- monoclinic Sr₂ZrTiO₆ (P2₁/c): DFT (r2SCAN) E_f -3.51 eV per atom
- tetragonal barium peroxide (I4/mmm): DFT (r2SCAN) volume per atom 16.6 Å3/atom; vs experiment: volume = 16.33 Å³/atom (diffraction)
- tetragonal Pt₂CuIn (P4/mmm), (111) facet: DFT (r2SCAN) (remark: on (111), nearest to Pt) dissociative adsorption barrier of gas-phase H₂ (r2SCAN) 0.09 eV, r²SCAN transition state energy for dissociative chemisorption of H₂ 0.09 eV, dissociative chemisorption energy of H₂ with fragments on neighbouring sites at the r²SCAN level -0.82 eV
- Ti5C4O2 (C2/m): DFT (r2SCAN) E_f -1.50 eV per atom
- tetragonal Cs₂NbI₄F₂ (I4/mmm): r2SCAN+rVV10 maximum on-site magnetic moment 0.39 Bohr magnetons, saturation magnetization 0.00 T, FM stabilisation energy against the most favourable competing order -4 meV per magnetic atom
- CaNi2As2 (I4/mmm): DFT (r2SCAN) calculated density 6.25 g/cm^3, energy relative to competing phases -20 meV per atom, cohesive energy 4.15 eV per atom, DOS(EF) 0.46 per eV per atom
- Cs8(SH)4(SeH)3F (Pm), (10-1) surface: r2SCAN+rVV10 surface formation energy 0.22 J m-2
- pyrite copper disulfide, (210) facet: DFT (r2SCAN) WF 5.40 eV
- Mo2O3 (Pbcn): r2SCAN+U maximum on-site magnetic moment 1.69 Bohr magnetons, saturation magnetization 0.00 T, FM stabilisation energy against the most favourable competing order -155 meV per magnetic atom
- triclinic SrPbAl₄O₂(BO₃)₄ (P-1): DFT (r2SCAN) volume per atom 12.3 Å3/atom
- hexagonal Sc₄AlN₂Cl (P6₃/mmc): DFT (r2SCAN) total magnetic moment per atom 0.00 μB per atom
- BeWO4N2 (P63mc): DFT (r2SCAN) high-frequency dielectric constant ε∞ (r2SCAN) 2.65
- triclinic Zr₁₅WO₉N₁₆ (P1): DFT (r2SCAN) B0 207 GPa
- tetragonal Y₄Sc₃S₈ (I4/mmm): DFT (r2SCAN) total magnetic moment per atom 0.00 μB per atom
- orthorhombic Fe₂MnSn (Cmcm): DFT (r2SCAN) maximum on-site magnetic moment 3.47 Bohr magnetons, saturation magnetization 1.72 T, absolute value of the spin polarization at EF 49 %, FM stabilisation energy against the most favourable competing order 13 meV per magnetic atom; vs experiment: Fe2MnSn (P63/mmc): saturation moment per atom = 1.468 μB (polycrystal, 10 K)
- tetragonal SrLa₂BeN₃ (P4/mmm): DFT-PBEsol E_f -1.09 eV per atom
- cubic Ni₆IrIn (Fm-3m): DFT (r2SCAN) calculated density 11.36 g/cm^3, energy relative to competing phases 52 meV per atom, cohesive energy 4.69 eV per atom, DOS(EF) 0.80 per eV per atom
- tetragonal Sr₂HfGeO₆ (I4/m), interstitial Ru atom (Ruᵢ): r2SCAN, against HSE06's band edges EC − ED 3.20 eV, depth ΔE of the deepest defect level from the closer of Ec and Ev 3.19 eV
- tetragonal LiCu₂AsS₄ (I-4): hybrid DFT (HSE06) E_f -0.50 eV per atom
- triclinic tetravanadium heptoxide (P-1), (112) facet: DFT (r2SCAN) surface formation energy 0.99 J m-2
- trigonal Tl₂WO₆ (P321), (10-11) facet: DFT (r2SCAN) (remark: may be polar) surface formation energy 0.85 J m-2
- tetragonal Ba₂Ru₂Cu₄P₅ (I4mm): DFT (r2SCAN) volume per atom 18.3 Å3/atom
- GaAlS3 (Cc): r2SCAN+rVV10 B0 41 GPa
- cubic Na₂Sr₂(O₂)₃ (I2₁3): hybrid DFT (HSE06) calculated Eg (direct) 5.20 eV